Simulation summary

Li2HgGeS2Se2 in No. 42; HSE06; volume 22.9 Å³ per atom
C14 TiCr2 in No. 194, (0001) plane strained biaxially by -1%; MS1; volume 13.0 Å³ per atom [experimental value: unstrained TiCr2 (P63/mmc): volume = 14.05 Å³/atom (diffraction)]
CaRuPb2O6 in R-3, R-3 order with 50% unlike pairs; PBEsol; volume 14.0 Å³ per atom
VMo2NbSe8 in P2/m; PET-OMAD-S (machine-learned potential); volume 18.9 Å³ per atom